Calculated properties

bismuth phosphide (BiP) (space group No. 187)
functional: PBE+D3(BJ)
D(E) averaged from about 0.2 eV below to about 0.2 eV above E$_F$: 0.470 states/eV per atom
relative total energy (R3m phase taken as zero): 182.7 meV atom⁻¹

NiPbS2 (space group P-3m1)
functional: DFT (PBEsol)
D(E) averaged from about 0.2 eV below to about 0.2 eV above E$_F$: 0.554 states/eV per atom
average Fermi velocity: 4.554 10⁵ m/s

ZnGeAs2 (space group R3m), +3.6% shear strain between [1-100] and [0001]
functional: DFT (LDA)
remark: doubtful: the k-mesh, or the interpolation on it, may be too coarse
D(E) averaged from about 0.2 eV below to about 0.2 eV above E$_F$: 0.166 states/eV per atom
average Fermi velocity: 4.693 10⁵ m/s

BiO$_6$Ru$_2$Sc (space group No. 123)
functional: DFT (PBEsol)
remark: doubtful
D(E) averaged from about 0.2 eV below to about 0.2 eV above E$_F$: 0.331 states/eV per atom

AsINb (space group No. 156)
functional: DFT (PBE)
D(E) averaged from about 0.2 eV below to about 0.2 eV above E$_F$: 0.777 states/eV per atom
average Fermi velocity: 3.603 10⁵ m/s

N$_2$WZr (space group No. 187)
functional: DFT (r2SCAN)
D(E) averaged from about 0.2 eV below to about 0.2 eV above E$_F$: 0.108 states/eV per atom

O$_2$PtS$_2$Sr$_2$ (space group No. 44), at p = 6 GPa
functional: r2SCAN+rVV10
remark: doubtful
D(E) averaged from about 0.2 eV below to about 0.2 eV above E$_F$: 0.062 states/eV per atom

Ca$_2$FeMnSi$_2$ (space group No. 115)
functional: DFT (PBEsol)
D(E) averaged from about 0.2 eV below to about 0.2 eV above E$_F$: 0.648 states/eV per atom
spin polarisation in the vicinity of the Fermi level: -12.82 %
maximum site-projected spin moment: 2.065 Bohr magnetons

IrNi$_2$PdSi$_4$ (space group No. 6), +2% (010) biaxial strain
functional: revPBE
D(E) averaged from about 0.2 eV below to about 0.2 eV above E$_F$: 0.290 states/eV per atom

SiV (space group No. 38), uniaxial [001] strain of -0.5%
functional: DFT (PBE)
D(E) averaged from about 0.2 eV below to about 0.2 eV above E$_F$: 0.562 states/eV per atom
average Fermi velocity: 4.343 10⁵ m/s

AlKSTe (space group No. 25)
functional: PBE+D4
D(E) averaged from about 0.2 eV below to about 0.2 eV above E$_F$: 0.061 states/eV per atom

Cu$_3$Ni (space group No. 65)
functional: DFT (r2SCAN)
D(E) averaged from about 0.2 eV below to about 0.2 eV above E$_F$: 0.470 states/eV per atom
average Fermi velocity: 5.263 10⁵ m/s

CoNbO4 (space group Cmmm)
functional: DFT (PBE)
D(E) averaged from about 0.2 eV below to about 0.2 eV above E$_F$: 0.341 states/eV per atom

IrPt$_6$Rh (space group No. 187)
functional: r2SCAN+D3(BJ)+SOC
D(E) averaged from about 0.2 eV below to about 0.2 eV above E$_F$: 1.544 states/eV per atom

Bi$_3$Na (space group No. 221)
functional: DFT (PBEsol)
D(E) averaged from about 0.2 eV below to about 0.2 eV above E$_F$: 0.568 states/eV per atom

Ge$_2$Ni$_2$Th (space group No. 139), -0.75% (001) biaxial strain
functional: DFT (PBEsol)
D(E) averaged from about 0.2 eV below to about 0.2 eV above E$_F$: 0.596 states/eV per atom
ΔE vs. the undeformed cell: 1.225 meV atom⁻¹
mean in-plane stress σ$_∥$ (positive = tensile): -1.644 GPa

TaVN2 (space group P-6m2), +2% biaxial strain in the (0001) plane, other dimensions held
functional: DFT (LDA)
D(E) averaged from about 0.2 eV below to about 0.2 eV above E$_F$: 0.140 states/eV per atom

tantalum mononitride (TaN) (space group No. 186)
functional: DFT (PBE)
D(E) averaged from about 0.2 eV below to about 0.2 eV above E$_F$: 0.196 states/eV per atom

CoW$_7$ (space group No. 12), in the W$_7$Mo lattice
functional: DFT (LDA)
D(E) averaged from about 0.2 eV below to about 0.2 eV above E$_F$: 0.823 states/eV per atom
spin polarisation in the vicinity of the Fermi level: -16.57 %
maximum site-projected spin moment: 1.218 Bohr magnetons

TaCr3Si4 (space group R3), +3% uniaxial strain along [0001]
functional: revPBE
D(E) averaged from about 0.2 eV below to about 0.2 eV above E$_F$: 0.944 states/eV per atom
ΔE vs. the undeformed cell: 9.693 meV atom⁻¹
stress along the uniaxial loading direction (positive for tension): 7.658 GPa

CrB-type vanadium monoboride (space group No. 63), +1.5% (001) biaxial strain
functional: WC
D(E) averaged from about 0.2 eV below to about 0.2 eV above E$_F$: 0.320 states/eV per atom
average Fermi velocity: 3.809 10⁵ m/s

TiW$_6$ (space group No. 69)
functional: DFT (PBEsol)
D(E) averaged from about 0.2 eV below to about 0.2 eV above E$_F$: 0.593 states/eV per atom

L10 FePd (space group P4/mmm)
functional: DFT (LDA)
D(E) averaged from about 0.2 eV below to about 0.2 eV above E$_F$: 0.722 states/eV per atom
average Fermi velocity: 4.476 10⁵ m/s
spin polarisation in the vicinity of the Fermi level: -63.21 %
maximum site-projected spin moment: 2.916 Bohr magnetons
experiment: ordered moment = 3.01 μB (for Fe, extrapolated from room temperature to 0 K, by neutron diffraction)

HfSe$_4$W, 2D sheet
functional: DFT (PBE)
remark: doubtful
D(E) averaged from about 0.2 eV below to about 0.2 eV above E$_F$: 0.515 states/eV per atom

S$_2$Te$_2$VZr (space group No. 187)
functional: DFT (LDA)
D(E) averaged from about 0.2 eV below to about 0.2 eV above E$_F$: 0.921 states/eV per atom
maximum site-projected spin moment: 0.000 Bohr magnetons

CGe$_2$PbSi$_2$ (space group No. 156)
functional: DFT (PBE)
remark: doubtful: the cells may differ in a second way, such as a distortion that only some of them made, so their differences needn't come from the stated change
D(E) averaged from about 0.2 eV below to about 0.2 eV above E$_F$: 0.288 states/eV per atom

Br$_3$CsTi (space group No. 194), +3% (0001) biaxial strain
functional: DFT (r2SCAN)
D(E) averaged from about 0.2 eV below to about 0.2 eV above E$_F$: 0.489 states/eV per atom
spin polarisation in the vicinity of the Fermi level: 79.36 %

C$_2$N$_2$Nb$_3$Ta (space group No. 139), -1.5% (001) biaxial strain, out-of-plane dimension fixed
functional: DFT (PBEsol)
D(E) averaged from about 0.2 eV below to about 0.2 eV above E$_F$: 0.388 states/eV per atom
ΔE vs. the undeformed cell: 13.81 meV atom⁻¹
mean in-plane stress σ$_∥$ (positive = tensile): -14.33 GPa

Li$_2$Zn (space group No. 139)
functional: DFT (PBE)
D(E) averaged from about 0.2 eV below to about 0.2 eV above E$_F$: 0.389 states/eV per atom
average Fermi velocity: 7.843 10⁵ m/s

C$_2$MoTi (space group No. 166), in the VMoC$_2$ lattice
functional: r2SCAN+rVV10
D(E) averaged from about 0.2 eV below to about 0.2 eV above E$_F$: 0.289 states/eV per atom
average Fermi velocity: 5.956 10⁵ m/s

GaBSb2 (space group P3m1), on the lattice of InBSb2
functional: DFT (PBEsol)
D(E) averaged from about 0.2 eV below to about 0.2 eV above E$_F$: 0.170 states/eV per atom
average Fermi velocity: 4.209 10⁵ m/s

CTaZr (space group No. 156)
functional: DFT (PBEsol)
D(E) averaged from about 0.2 eV below to about 0.2 eV above E$_F$: 0.968 states/eV per atom
average Fermi velocity: 2.892 10⁵ m/s